DFT results

Na2BiSbSe4 (#8) by r2SCAN => computed energy band gap 1.16 eV
MoGeSi (#129) by r2SCAN, with independent particles => extinction coefficient k of the film at 365 nm 3.24, 365 nm refractive index (RI) of the film 4.16
Zn2BeO3 (#36), temperature: 300 by Boltzmann equation in r2SCAN => average lattice thermal conductivity at 300 K (r2SCAN) 20.2 W/(m K), smallest principal value of the lattice thermal conductivity tensor at 300 K from the Boltzmann transport equation with r²SCAN 18.70 W/(m K), max/min LTC anisotropy at 300 K (DFT-r2SCAN + BTE) 1.15, mean fractional phonon linewidth at T = 300 K from r²SCAN Boltzmann transport calculations 0.96 %, coherence fraction κC/(κP + κC) at 300 K from r2SCAN BTE calculations 1.12 %
ordered Cd0.5Zn0.5Sb (#29) by phonons at Γ and the response to a field (r2SCAN) => static dielectric constant used in AMSET 28.5, effective polar optical phonon energy 13 meV
Ag2InAlTe4 (#82), temperature: 900, bands: hse06, carriers: electrons, doping: 19 by perturbation theory (r2SCAN) => electronic relative permittivity εel provided to AMSET 8.5
NaSnN (#186) by r2SCAN+rVV10 => ε(0) 12.2
TlSe-type TlInS2 (#140) by r2SCAN+rVV10 => volume per atom 25.3 A^3/atom [measured: TlInS2 (P63/mmc): volume 23.43 Å³/atom (diffraction)]
anatase-type ZrO2 by r2SCAN => E_form -3.69 eV/atom [measured: ZrO2 (phase not stated): formation enthalpy -1097 kJ/mol (298 K)]
HfSnGeS4 (Pnma), (101) surface by r2SCAN+rVV10 => surface formation energy 0.37 J m-2
Rb2BaSnTe4 (#14) by r2SCAN+rVV10 => shear modulus 7 GPa, E 19 GPa
BaCa2P2 (#164) by r2SCAN+rVV10 => E_form -1.36 eV/atom
Cs3SrSiSe2S2I (#14) by HSE06 => computed minimum direct band gap 3.82 eV, computed SOC-corrected band gap 3.75 eV
RbNi2P2 (I4/mmm) by r2SCAN => root mean square Fermi velocity 6.22 10⁵ m/s, intraband plasma frequency for a-axis polarisation 5.79 eV, unscreened plasma frequency along b 5.79 eV, plasma frequency along the c axis 0.92 eV, intermediate-to-minimum plasma frequency ratio 6.3
Rb4KTlCd2Ga2Se8 (P21) by HSE06 => computed energy band gap 2.60 eV
InS (#160) by r2SCAN+rVV10 => net spin moment 0.00 μ_B/atom
YNi2 (#227) by r2SCAN => net spin moment 0.00 μ_B/atom
Ba3BiN (#194), carriers: holes by a thermal average over PBEsol's bands (fitted to HSE06's, with spin-orbit coupling) => HSE06 hole conductivity mass m*_cond 0.280 m_e
In3Te4 (#166) by r2SCAN+rVV10 => E_form -0.40 eV/atom
Fe2Co (#12) by r2SCAN => E_form -0.17 eV/atom
KBa2GaO4 (#62), temperature: 300 by Boltzmann equation in r2SCAN => average κL at 300 K (BTE, r2SCAN) 1.44 W/(m K), smallest principal value of the lattice thermal conductivity tensor at 300 K from the Boltzmann transport equation with r²SCAN 1.34 W/(m K), max/min LTC anisotropy at 300 K (DFT-r2SCAN + BTE) 1.14, mean relative phonon linewidth at 300 K (r2SCAN) 4.9 %
Ru4BeSi2 (#62) by r2SCAN => E_form -0.40 eV/atom
Cs2KSb (F-43m), (111) surface by r2SCAN+rVV10 => surface formation energy 0.26 J m-2
NiMn2O4 (#91), gap: HSE06, wavelength: 589, thickness: 500 by r2SCAN+U with independent particles and HSE06's gap => polarization anisotropy of the absorption onset 0.00 eV, absorption coefficient at 589 nm 0.00 per μm, theoretical maximum solar cell efficiency for a film 500 nm thick 14.6 %, ε∞ (IPA) 6.15
SrGd3Ti4O12 (#6), double counting: following, bands: r2scan, kelvin: 600, wavelength: 5000 by r2SCAN+DMFT at 600 K with no U on the anions, paramagnetic, from the conductivity under 0.5 eV => effective plasma frequency ωp from the DMFT optical spectral weight below 0.5 eV 2.15 eV
Rb2BaSiTe4 (#19), temperature: 300 by Boltzmann equation in PET-MAD, on a structure that the potential relaxed and DFT didn't => directionally averaged lattice contribution to the thermal conductivity at 300 K (MLFF + BTE) 0.25 W/(m K), MLIP-BTE lattice thermal conductivity κL in the best-conducting direction at 300 K 0.26 W/(m K), smallest principal value of the MLIP-based BTE lattice thermal conductivity tensor at 300 K 0.24 W/(m K), ratio of κL along the most conductive direction to that along the least conductive at 300 K (Boltzmann transport, ML interatomic potential) 1.07, isotropic average of κl at 300 K in the absence of isotopic disorder (MLFF-based Boltzmann transport calculation) 0.25 W/(m K), mode-averaged relative phonon linewidth ⟨Γ/ω⟩ (MLFF + BTE, 300 K) 6.34 %
ZrSeS (#156) by r2SCAN+rVV10 => volume per atom 24.2 A^3/atom
Mn2Be6SnAs6 (P-31m) by r2SCAN => net spin moment 0.00 μ_B/atom
CuAu3Ga3AlTe8 (#81) by AMSET without the carriers' screening of phonons (r2SCAN's bands fitted to HSE06's, with spin-orbit coupling) => POP share of the total hole scattering rate at 600 K (pure crystal) 95 %, thermoelectric power factor (PF) anisotropy ratio, best/worst axis, with hole doping optimized for the best axis (AMSET, T = 600 K) 1.2, (S²σ)_max for hole doping along the highest-PF axis (AMSET, T = 600 K) 22.1 μW/(cm K²), p-type conductivity at p = 10¹⁹ cm⁻³ and 600 K (AMSET) 97 S/cm, hole mobility at p = 10¹⁹ cm⁻³ and 600 K (AMSET) 60 cm²/Vs
MnZr(BO3)2 (#148) by r2SCAN+U => E_form -2.92 eV/atom
Hf2(CN2)N2 (#164), temperature: 300 by Boltzmann equation in r2SCAN => average lattice thermal conductivity at 300 K (r2SCAN) 3.3 W/(m K), smallest principal value of the lattice thermal conductivity tensor at 300 K from the Boltzmann transport equation with r²SCAN 3.01 W/(m K), max/min LTC anisotropy at 300 K (DFT-r2SCAN + BTE) 1.15, mean fractional phonon linewidth at T = 300 K from r²SCAN Boltzmann transport calculations 3.62 %, coherence fraction κC/(κP + κC) at 300 K from r2SCAN BTE calculations 6.26 %
CuAlTe2 (#122) by HSE06 => computed minimum direct band gap 2.27 eV, computed SOC-corrected band gap 2.04 eV [measured: band gap 2.06 eV (approximate)]
SiAs4S8 (I-4) by r2SCAN+rVV10 => compression modulus 19 GPa